CdGePAs (I212121) by PET-OMat-S (machine-learned potential) => formation energy -0.09 eV per atom
Li3LuAs2 (P-3m1) by DFT (PBEsol) => formation energy -0.97 eV per atom
TaMnRh6 (P4/mmm) by mBEEF (remark: doubtful: it includes the strain energy of another functional's geometry) => formation energy -0.44 eV per atom
Hf3Ru4N7 (C2/m) by r2SCAN meta-GGA (remark: doubtful: two programs disagree under PBEsol) => formation energy -0.62 eV per atom
VSn2 (Fddd) by HSE06 hybrid DFT => formation energy -0.08 eV per atom
Zn2HgSSe2 (Cmc21) by SevenNet-l3i5 (machine-learned potential) => formation energy -0.54 eV per atom
Rh8Cu (I4/mmm) by MS-B86bl (remark: doubtful: it includes the strain energy of another functional's geometry) => formation energy 0.06 eV per atom
K2InH5 (P4/mmm) by HSE06 hybrid DFT => formation energy -0.06 eV per atom
Ta3VO8 (I-42m) by DFT (PBEsol) => formation energy -2.50 eV per atom
β-PdCu by RPA@r2SCAN => formation energy -0.16 eV per atom [expt.: formation enthalpy = -25.3 kJ/mol]
BaMn2N3 (Cmcm) by DFT-LDA (remark: doubtful: it includes the strain energy of another functional's geometry) => formation energy -1.06 eV per atom
Mg2LuSbO6 (R3) by WC (remark: doubtful: it includes the strain energy of another functional's geometry) => formation energy -2.51 eV per atom